First-principles data

Q: What does DFT-r2SCAN give for Zr2PbN(10-10) surface (P63/mmc)?
A: The surface energy per unit area is 1.2 J/m^2.

Q: What does r2SCAN+rVV10 give for LiSnTe2 (R-3m)?
A: The shear modulus G is 24 GPa and the tensile modulus is 59 GPa.

Q: What does DFT-r2SCAN give for Ta4SiC2 (P63/mmc)?
A: The shear modulus G is 119 GPa and the tensile modulus is 310 GPa.

Q: What does DFT-r2SCAN give for ZrAl8C7(10-14) surface (R-3m) (remark: on (10−14), next to Al)?
A: The r²SCAN barrier height E_b for dissociative chemisorption of gaseous H2 is 0.273 eV, the kinetic barrier to dissociation of surface-bound H2 with the r2SCAN meta-GGA is 0.37 eV and the r2SCAN transition-state energy for H2 dissociation is 0.27 eV.

Q: What does the study of adsorption in BEEF-vdW (on RPBE's structures) give for PdPt8(301) surface (I4/mmm)?
A: The σ_BEEF-vdW(ΔE_ads(H)) is 0.09 eV, the σ_BEEF-vdW(ΔE_ads(S)) is 0.30 eV and the BEEF-vdW ensemble uncertainty in the adsorption energy difference between H and S is 0.23 eV.

Q: What does DFT-r2SCAN give for LaAlTeO6 (P-31c)?
A: The net magnetization is 0.0 μB per atom.

Task: estimate the G0W0 with spin-orbit coupling result for Pb2MgO5 (Cmcm).
Answer: calculated energy band gap 1.6 eV

Q: What does optB86b-vdW give for Ta3Cu2 (I4/mmm)?
A: The D_calc is 14.29 g/cm3, the signed distance to the hull of all other phases (positive above) is 29 meV per atom and the DOS at the Fermi level is 0.62 per eV per atom.

Q: What does DFT-r2SCAN give for rock-salt LaTe(100) surface (Fm-3m)?
A: The work function is 2.8 eV.

Task: estimate the DFT-r2SCAN result for NiGeTeO6 (P42nm).
Answer: mean atomic volume 10 A^3/atom

Task: estimate the G₀W₀@r2SCAN result for perovskite LaWN3 (start: r²SCAN).
Answer: smallest direct energy gap from single-shot GW with r²SCAN orbitals and eigenvalues 2.13 eV and energy difference between the lowest direct and fundamental quasiparticle gaps (G₀W₀, r²SCAN starting point) 0.18 eV
In experiments on it, the smallest direct gap is 2.2 eV (powder).

Q: What does r2SCAN+rVV10 give for RbYCdS3 (Cmcm)?
A: The bulk modulus K is 31 GPa.

Q: What does DFT-r2SCAN give for LaNiAg(150) surface (Cmcm) (spin-paired calculation)?
A: The work function is 2.9 eV.

Q: What does r2SCAN+rVV10 give for BaMg2Bi2 (P-3m1)?
A: The net magnetization is 0.0 μB per atom.

Task: estimate the the study of adsorption in HSE06+D4 (starting from r2SCAN's structures) result for Zr2SiAs3(001) surface (P-4m2).
Answer: OH adsorption energy (HSE06+D4) 0.10 eV

Q: What does r2SCAN, harmonic give for SrIr3B2 (P6/mmm)?
A: The r2SCAN frequency of the lowest optical mode at Γ (negative values denote imaginary frequencies) is 92 1/cm, the r2SCAN wavenumber of the highest optical mode at Γ excluding the non-analytical term is 642 1/cm, the lowest cell-doubling phonon frequency (r2SCAN, negative if imaginary) is 74 1/cm, the largest imaginary phonon frequency (r2SCAN, given as negative, 0 if none) is 0 1/cm, the max. phonon freq. (r2SCAN) is 693 1/cm and the mean phonon wavenumber at the r²SCAN level is 261 1/cm.

Task: estimate the RPBE result for Co3InN(100) surface (Pm-3m).
Answer: RPBE adsorption energy of H -0.10 eV, RPBE adsorption energy of N 0.74 eV and RPBE adsorption energy of H relative to that of N -0.836 eV

Q: What does DFT-r2SCAN give for ordered In1.5Ga0.5O3(111) surface (Ia-3)?
A: The IP is 6.4 eV.

Task: estimate the a search for surface states (r2SCAN+rVV10) result for Cu2CdGeTe3Se (Cm) (remark: a narrow gap among heavy atoms, without spin-orbit coupling).
Answer: calculated energy depth to which empty surface states extend into the bandgap 0.00 eV, calculated band gap narrowing due to occupied surface states 0.00 eV and calculated portion of the bandgap spanned by surface states 0.00 eV

Q: What does DFT-r2SCAN give for Zr5CN4 (R-3m)?
A: The shear modulus G is 165 GPa and the tensile modulus is 408 GPa.

Q: What does an estimate of Ce³⁺'s light (r2SCAN+U ΔSCF and a learned potential's force constants) give for YF3 (P-3c1)?
A: The estimated Stokes shift for trivalent cerium is 0.35 eV and the est. emission FWHM per band (Ce³⁺ doublet, 300 K) is 236 meV.

Q: What does r2SCAN+rVV10 give for InSn3Te4 (P4/mmm)?
A: The bulk modulus K is 47 GPa.

Task: estimate the DFT-r2SCAN result for interstitial F in Ca2Zr3O8 (C2/m).
Answer: binding energy (BE) of one additional F atom 0.87 eV, volume change on inserting one F atom 5.7 Å^3 and change in total magnetic moment of the cell on adding one F atom 1 μB

Q: What does DFT-r2SCAN give for the (-112) surface of Ca4OsN4 (P-1)?
A: The surface energy per unit area is 0.8 J/m^2.